Computed values

Q: What does DFT (r2SCAN) give for Ba12 O19 V4 (P4/m, tetragonal)?
A: The volume per atom is 17.9 Å³ per atom.

Task: estimate the DFT (r2SCAN) result for Al1 Pt6 Ta1 (P4/mmm, tetragonal).
Answer: volume per atom 15.2 Å³ per atom

Task: estimate the DFT (r2SCAN) result for Ge2 N3 Na1 (Cmc2<sub>1</sub>, orthorhombic).
Answer: volume per atom 12.2 Å³ per atom

Task: estimate the DFT (r2SCAN) result for ScRhSi (Pnma).
Answer: volume per atom 15.9 Å³ per atom

Q: What does DFT (r2SCAN) give for Al3 Ba2 N5 Sr1 (P-1, triclinic) (without spin polarization)?
A: The volume per atom is 15.6 Å³ per atom.

Task: estimate the r2SCAN+rVV10 result for CdI2-type GeI2 (P-3m1).
Answer: volume per atom 35.5 Å³ per atom
Measurements on GeI2 (P-6m2) find a volume of 32.94 Å³/atom (diffraction).

Task: estimate the optB86b-vdW result for Ge2 Te3 (R-3m, rhombohedral).
Answer: volume per atom 27.1 Å³ per atom

Task: estimate the DFT (r2SCAN) result for K2Y2B2TeO10 (P21/c).
Answer: volume per atom 12.7 Å³ per atom